formula, symmetry, system, method, remark, result, experiment
HfTi2S5Se, "P3m1, No. 156", -, DFT-LDA, -, DOS near E_F (about ±0.2 eV) 0.172 states/eV per atom, -
La2AgZn3, "P-6m2, No. 187", -, HISS+SOC, doubtful: it relaxed to a cell whose proportions differ from the given one's by over 8%, DOS near E_F (about ±0.2 eV) 0.887 states/eV per atom, -
Sb6WO12, R-3, -, r²SCAN, -, static dielectric constant ε_0 16, -
Sr4S3Se, "P4/mmm, No. 123", under an applied pressure of 0.5 GPa, GGA-PBEsol, -, mean atomic volume 27 Å³/atom, -
BaSrPb4Te6, "C2/m, No. 12", -, r²SCAN, -, a 8.164 angstrom; unit-cell parameter b 14.15 angstrom; c 8.148 angstrom; density 6.804 g/cm3; nearest-neighbor distance averaged over all atoms 3.251 angstrom; lattice angle β of the conventional cell 109.4 degrees, -
PbSiO4, "Cmmm, No. 65", using the SnSiO4 cell parameters, vdW-DF2, -, calculated energy gap 1.0 eV, -
InGa3P2Sb2, "Amm2, No. 38", -, HSE, -, conduction-band effective mass 0.06 m0, -
L12 TiPt3, -, under an applied pressure of 4 GPa, GGA-PBEsol, -, mean atomic volume 15 Å³/atom, TiPt3 (Pm-3m) at ambient pressure: volume 14.80 Å³/atom (diffraction)
InGa4P2As3, R3m, at 3 GPa, r²SCAN, -, minimum optical phonon frequency ω_min at the Γ point (imaginary modes negative) 42.46 cm-1, -
Ba3SrNb2O9, "P-3m1, No. 164", +1.2% isotropic strain within the (0001) plane, GGA-PBEsol, -, minimum optical phonon frequency ω_min at the Γ point (imaginary modes negative) -109.0 cm-1; ⟨ε_∞⟩ 4.600; static refractive index n(0) averaged over directions 2.145; refractive index difference n_e − n_o -0.106, -
Ni3In, P63/mmc, "+4.5% biaxial strain in the (11-20) plane, other dimensions held", vdW-DF, -, DOS near E_F (about ±0.2 eV) 1.502 states/eV per atom; spin polarization P close to the Fermi level -9.97 %; largest single-site spin moment (m_max) 0.052 Bohr magnetons, -
LaZnGe, "P4/nmm, No. 129", -, r²SCAN, -, mean atomic volume 24 Å³/atom, -
TiCoCu, "Cmcm, No. 63", -, GGA-PBEsol, -, DOS near E_F (about ±0.2 eV) 0.430 states/eV per atom; modulus of rigidity (Hill average) 64.56 GPa; VRH-averaged elastic modulus E 173.4 GPa; Hill-averaged Poisson ratio 0.343; longitudinal acoustic velocity (polycrystalline average) 5.909 km/s; transverse elastic wave velocity in the polycrystal 2.887 km/s, -
MgTaPt6, Cmmm, -, GGA-PBEsol, -, DOS near E_F (about ±0.4 eV) 0.845 states/eV per atom; modulus of rigidity (Hill average) 99.11 GPa; VRH-averaged elastic modulus E 262.2 GPa; highest Gamma-point phonon wavenumber of the calculated cell 282.1 cm-1; energy relative to the composition-weighted average of TaPt3 and MgPt3 in their I4/mmm forms -1.372 meV/atom; Hill-averaged Poisson ratio 0.323, -
LuSc2F9, "R-3, No. 148", -, HSE, -, calculated energy gap 8.4 eV, -
La2EuCaMg2, I4/mmm, -, r²SCAN, without LO-TO splitting, highest phonon wavenumber at q = 0 (without LO–TO splitting) 200 cm-1, -